Computed values

* CsSnI2Br perovskite in P4/mmm, -0.75% uniaxial strain along [100]: PET-MAD-S 1.6 (machine-learned potential) volume 44.8 Å³/atom
* Ta2NbSe2Te4 in Cm, No. 8, under uniaxial strain of +1.5% in the [001] direction: optB88-vdW volume 26.5 Å³/atom
* TiMo4Cr3N8 in P3m1, No. 156, under an applied pressure of 6 GPa: r2SCAN volume 9.1 Å³/atom
* TiTaNb2N4 in P3m1, No. 156: r2SCAN volume 10.6 Å³/atom
* Ga5InN6 in P3m1, No. 156, (0001) in-plane biaxial strain of -0.5%: PET-MAD-S 1.6 (machine-learned potential) volume 12.0 Å³/atom
* HfN (hafnium nitride) in P6_3/mmc, No. 194: PBEsol volume 11.9 Å³/atom; vs experiment: HfN (Fm-3m): volume = 11.53 Å³/atom (diffraction)
* Sr2RuSnO6 in P4/mmm, No. 123: SevenNet-l3i5 (machine-learned potential) volume 13.3 Å³/atom
* PbAg2O2 in I4_1/amd, No. 141: PBEsol volume 16.5 Å³/atom; vs experiment: PbAg2O2 (C2/c): volume = 17.34 Å³/atom (diffraction)